Simulation summary

ordered Sc₃Au₂Al₀.₅In₀.₅ (#139)
functional: HISS
cell volume per atom: 20.0 Å3/atom

La2NiP2 (I4/mmm), +3% biaxial strain in the (100) plane
functional: HSE
calculated E_gap: 0.00 eV

RbNaTeBr6 (P312)
functional: PBEsol+D4
remark: doubtful
harmonic mean of the directional hole effective masses: 7.141 m₀

Ni₃Eu (#166)
functional: GGA-PBEsol
N(E) within ~0.2 eV of EF: 3.086 states/eV per atom
Fermi-surface average of vF: 0.970 10⁵ m/s
degree of spin polarisation around EF: 73.91 %
GH: 41.88 GPa
modulus of elasticity (Hill average): 108.5 GPa
elastic constant C11: 221.2 GPa

Al₅InAsSb₅ (#156), at 1.5 GPa
functional: HSE
lowest q = 0 optical phonon frequency ν_opt (minus sign if imaginary): 32.22 cm⁻¹

CuZr2N (R-3m)
functional: LAK
N(E) within ~0.2 eV of EF: 0.372 states/eV per atom
Fermi-surface average of vF: 4.286 10⁵ m/s

MoW₂Ta₃ (#123)
functional: HSE
remark: without LO-TO splitting
highest Γ-point phonon frequency: 229 cm⁻¹

Na₅H₃F₂ (#12)
functional: GGA-PBEsol
cell volume per atom: 13.1 Å3/atom

LaPt2Al2B (P4/mmm)
functional: MACE-MPA-0 (machine-learned potential)
remark: without LO-TO splitting
highest Γ-point phonon frequency: 462 cm⁻¹

cadmium cyanamide (#166), +0.75% uniaxial strain along [11-20]
functional: r²SCAN
c-axis length: 14.53 Å
mass density: 4.774 g cm⁻³
⟨dNN⟩: 1.513 Å
minimum first-shell distance around C: 1.228 Å
maximum first-shell C–neighbour separation r_max: 1.228 Å
mean ε_trans: -0.213 %
measured: unstrained CdCN2 (R-3m): a = 3.532, c = 14.555 Å (diffraction)

CoNi2Ga3 (P4/mmm)
functional: HSE
calculated E_gap: 0.00 eV

CuMgNaF₆ (#149)
functional: GGA-PBEsol
remark: doubtful
CBM effective mass: 6.26 m₀

PdRb₂P₂ (#63)
functional: rev-vdW-DF2
cell volume per atom: 28.6 Å3/atom

tetragonal Fe2B (I4/mcm), at 8 GPa
functional: optB88-vdW
calculated E_gap: 0.00 eV
measured: Fe2B (I4/mcm) at ambient pressure: band gap = 0 eV (a metal, no gap)

AuAgBaF₆ (#5)
functional: GGA-PBEsol
calculated E_gap: 0.44 eV

calcite-type magnesium carbonate
functional: GGA-PBEsol
harmonic mean of the directional hole effective masses: 2.936 m₀